Formula	Symmetry	System	Theory	Remark	Result	experiment
InCuO	Cmme	under an applied pressure of 5 GPa	optB88-vdW	-	D(E) averaged from about 0.2 eV below to about 0.2 eV above E<sub>F</sub> 0.146 states/eV per atom	-
GaAlRe2Si2	I-4m2, tetragonal	-	PET-OMAD-S (machine-learned potential)	-	ΔH<sub>f</sub> -0.4 eV per atom	-
LiNbRuGe	F-43m	on the lattice of LiNbRuSi	GAM	-	Hill-averaged shear modulus G<sub>H</sub> 106.1 GPa; E<sub>Hill</sub> 273.4 GPa; C<sub>11</sub> 303.0 GPa; C<sub>12</sub> 172.6 GPa; C<sub>44</sub> 146.9 GPa	-
HgZn<sub>4</sub>S<sub>2</sub>Te<sub>3</sub>	Cm	-2.25% biaxial (001) strain at constant perpendicular cell length	PBEsol	-	reciprocal of the direction-averaged inverse hole effective mass 0.170 m0; E(ε) − E(0) 11.37 meV atom⁻¹; average of the two in-plane principal stresses (tension taken as positive) -3.217 GPa	-
ordered ScAs<sub>0.5</sub>Sb<sub>0.5</sub>	R-3m	ε<sub>biax</sub> = +0.75% in the (10-10) plane	HSE06	-	theoretical band gap 0.0 eV	-
KPtO<sub>6</sub>I	P312	-	r²SCAN	-	bulk elastic modulus 61 GPa	-
Ta2CrCo	P4/mmm	-	r²SCAN	-	average volume per atom 14 Å³/atom	-
Co3Pd5	P4/mmm	+3% biaxial strain in the (001) plane	HSE06	-	magnetic moment per atom 1.0 μ_B/atom	-
BaYLiSe<sub>3</sub>	P2<sub>1</sub>/m	-	LDA	doubtful: it includes the strain energy of another functional's geometry	ΔH<sub>f</sub> -2.0 eV per atom	-
In<sub>6</sub>S<sub>7</sub>	P2<sub>1</sub>/m	ε<sub>biax</sub> = -1.5% in the (010) plane	r²SCAN	-	E(ε) − E(0) 2.969 meV atom⁻¹; average of the two in-plane principal stresses (tension taken as positive) -1.305 GPa	-
SrPd4O8	R-3m	-1.5% biaxial strain in the (0001) plane	PBEsol	doubtful: the average over energy may be far from the value at the Fermi level itself, and can even change the other way	D(E) averaged from about 0.4 eV below to about 0.4 eV above E<sub>F</sub> 0.824 states/eV per atom	-
GaAl<sub>2</sub>P<sub>3</sub>	P3m1	-	PET-OMat-S (machine-learned potential)	-	average volume per atom 21 Å³/atom	-
CO<sub>2</sub>-III	Cmce	under an applied pressure of 0.5 GPa	HSE06+D3	-	average volume per atom 14 Å³/atom	CO2 (Pa-3) at ambient pressure: volume 14.82 Å³/atom (150 K, diffraction)
Sc<sub>3</sub>Y<sub>2</sub>Ga<sub>2</sub>N<sub>7</sub>	R3m	ε<sub>biax</sub> = +1.2% in the (0001) plane	r²SCAN	-	cell length a 3.276 angstrom; lattice parameter c 54.13 angstrom; density 5.448 g cm⁻³; average nearest-neighbor distance 2.267 angstrom; shortest Y–neighbor distance in the first coordination shell 2.360 angstrom; largest Y–ligand distance in the first coordination shell 2.387 angstrom	-
BaSe<sub>2</sub>Mo<sub>2</sub>O<sub>11</sub>	Cmc2<sub>1</sub>	ε<sub>biax</sub> = +1.5% in the (010) plane	optB88-vdW	-	average volume per atom 16 Å³/atom	-
CuAsN<sub>2</sub>	I-42d	fixed CuPN<sub>2</sub> cell	PBEsol	-	effective mass of electrons 0.21 m0	-
MgMoN<sub>2</sub>	R-3m	-	HSE06	-	lowest zone-centre optic mode frequency (negative when imaginary) 169.9 cm-1	-
MnOsSe<sub>2</sub>	P-4m2	-	rev-vdW-DF2	-	ΔH<sub>f</sub> 0.0 eV per atom	-
Sc<sub>3</sub>RhNi<sub>2</sub>Ge<sub>3</sub>	Amm2	-	PBEsol	-	average volume per atom 15 Å³/atom	-
NiAs-type NbS	P63/mmc	-1.5% uniaxial strain along [1-100]	WC	-	D(E) averaged from about 0.2 eV below to about 0.2 eV above E<sub>F</sub> 0.665 states/eV per atom; Fermi velocity averaged over the Fermi surface 5.168 10⁵ m/s	-
Sr<sub>2</sub>MnReO<sub>6</sub>	Fm-3m	under an applied pressure of 4 GPa	BEEF-vdW	doubtful	magnetic moment per atom 0.2 μ_B/atom	Sr2MnReO6 (double perovskite, P21/c) at ambient pressure: saturation moment per atom 0.28 μB (4.2 K, at 5 T)
CoNi<sub>2</sub>Pd	P4/mmm	ε<sub>biax</sub> = +2% in the (001) plane	BEEF-vdW	-	magnetic moment per atom 0.8 μ_B/atom	-
Ag<sub>2</sub>SiSeTe<sub>2</sub>	Cmc2<sub>1</sub>	-	r²SCAN	-	reciprocal of the direction-averaged inverse hole effective mass 0.586 m0	-
CdI2-type HfS<sub>2</sub>	-	-	r2SCAN+D3(BJ)	-	Hill-averaged shear modulus G<sub>H</sub> 27.62 GPa; E<sub>Hill</sub> 67.21 GPa; C<sub>11</sub> 155.6 GPa; C<sub>12</sub> 29.32 GPa; C<sub>13</sub> 8.13 GPa	-